formula	space group	system	functional	calculated minimum direct band gap [eV]	lab value
AlBN2(11-20)	P3m1, no. 156	d_slab = 8.6 Å	HSE06@PBE	3.912	-
Al3As2Sb(11-20)	P3m1, no. 156	d_slab = 4.2 Å	PBE	1.893	-
rutile magnesium fluoride(101)	-	d_slab = 10.3 Å	HSE06@PBE	8.368	bulk MgF2 (P42/mnm): band gap = 12.0 eV
CuGaSSe(010)	Cc, no. 9	d_slab = 7.7 Å	PBE	1.252	bulk CuGaSSe (I-42d): optical gap = 1.92 eV (temperature not clearly stated, probably 77 K, absorption)
chalcopyrite zinc tin phosphide(110)	I-42d, no. 122	d_slab = 8.0 Å	HSE06@PBE	1.777	bulk ZnSnP2 (chalcopyrite, I-42d): band gap = 1.45 eV
ordered Sb2Se1.5Te1.5	Pm, no. 6	two-dimensional (2D) nanosheet, 1L	r²SCAN+D3(BJ)	1.080	-
GaAlN2	P4/mmm	-	HSE06@PBE	3.459	-
TaNbO5	P2_1/m, no. 11	-	HSE06@PBE	4.643	-
ordered W0.5Mo0.5S1.5Se0.5	Cm, no. 8	two-dimensional (2D) nanosheet, 2 ML	rev-vdW-DF2	1.329	-
ZrTiO4	P21212	(010) surface, 7.7 Å film	PBE	2.600	bulk ZrTiO4 (alloy, Pbcn): band gap = 3.65 eV (diffuse reflectance at room temperature)
TlAlPAs(11-20)	P3m1, no. 156	d_slab = 12.3 Å	PBEsol	0.582	-
1T-hafnium disulphide	P-3m1, no. 164	two-dimensional (2D) nanosheet, 2 ML	PBE0@PBE	3.742	-
CdI2-type H2ZnO2	-	two-dimensional (2D) nanosheet, 2 ML	r²SCAN+D3(BJ)-ATM	3.001	-
yttrium oxyiodide (YOI)	P4/nmm, no. 129	-	PBE+D3(BJ)	3.643	-
In2MoO6	P42/mnm	(001) surface, 14.4 Å film	r²SCAN	1.617	-
In2AlAs3(100)	I-4m2, no. 119	d_slab = 6.3 Å	HSE06@PBE	1.358	-